{"formula": "Sr2Au", "sg": "No. 225", "xc": "HSE06", "bulk modulus K [GPa]": 24}
{"formula": "BaSrMgAs2", "sg": "No. 36", "xc": "MACE-MPA-0 (machine-learned potential)", "bulk modulus K [GPa]": 36}
{"formula": "NaTlTeSe4", "sg": "No. 8", "xc": "PBEsol", "bulk modulus K [GPa]": 27}
{"formula": "TiAu4Al3", "sg": "P4/mmm", "xc": "PBEsol", "bulk modulus K [GPa]": 148}
{"formula": "KAgZnSeS", "sg": "No. 2", "xc": "PET-MAD-S 1.6 (machine-learned potential)", "bulk modulus K [GPa]": 23}
{"formula": "Sc2YAl2N5", "sg": "No. 160", "xc": "SevenNet-0+D3(BJ) (machine-learned potential)", "bulk modulus K [GPa]": 241}
{"formula": "Ag2AsGaO4", "sg": "No. 164", "xc": "MACE-MPA-0 (machine-learned potential)", "bulk modulus K [GPa]": 111}
{"formula": "Ga5N2AsSb2", "sg": "No. 160", "xc": "PBEsol", "bulk modulus K [GPa]": 70}
{"formula": "Au2Al", "sg": "No. 225", "xc": "PBEsol", "bulk modulus K [GPa]": 123}
{"formula": "Mg4AsPN6", "sg": "No. 8", "xc": "r2SCAN", "bulk modulus K [GPa]": 154}
{"formula": "ScNiRh2B2", "sg": "Cccm", "xc": "PBEsol", "bulk modulus K [GPa]": 233}
{"formula": "Zr2FeZn", "sg": "P4/mmm", "xc": "PET-OMat-S (machine-learned potential)", "bulk modulus K [GPa]": 111}
{"formula": "GaAl6BN8", "sg": "No. 216", "xc": "PET-MAD-S 1.6 (machine-learned potential)", "bulk modulus K [GPa]": 209}
{"formula": "Ti3Fe2Ga3", "sg": "No. 189", "xc": "HSE06", "bulk modulus K [GPa]": 155}
{"formula": "ordered AlGe0.5Si0.5", "sg": "No. 8", "xc": "PET-MAD-S 1.6 (machine-learned potential)", "remark": "doubtful: the cell is unstable against strain in DFT", "bulk modulus K [GPa]": 81}
{"formula": "Mo4AlPt3", "sg": "Amm2", "xc": "PET-OMat-S (machine-learned potential)", "bulk modulus K [GPa]": 234}
{"formula": "Ti6AgIn", "sg": "No. 200", "xc": "SevenNet-l3i5 (machine-learned potential)", "bulk modulus K [GPa]": 108}
{"formula": "PtPdNi2Si2", "sg": "P4mm", "xc": "PET-OMat-S (machine-learned potential)", "bulk modulus K [GPa]": 194}
{"formula": "vanadium aluminium carbide", "sg": "No. 166", "xc": "PBEsol", "bulk modulus K [GPa]": 175, "experimental value": "V2AlC (P63/mmc): bulk modulus = 201 GPa (powder, synchrotron X-ray diffraction in diamond-anvil cell)"}
{"formula": "ordered In0.6Al0.4P0.2As0.8", "sg": "No. 160", "xc": "PBEsol", "bulk modulus K [GPa]": 64}
{"formula": "Mg3STe2", "sg": "No. 44", "xc": "PET-MAD-S 1.6 (machine-learned potential)", "bulk modulus K [GPa]": 42}
{"formula": "Ba3MgO", "sg": "No. 221", "xc": "optB88-vdW", "bulk modulus K [GPa]": 30}
{"formula": "BaLaHf2O5", "sg": "P4/mmm", "xc": "MACE-MPA-0 (machine-learned potential)", "bulk modulus K [GPa]": 160}
{"formula": "Ca2GeI6", "sg": "R-3m", "xc": "PET-OMAD-S+D3(BJ) (machine-learned potential)", "bulk modulus K [GPa]": 19}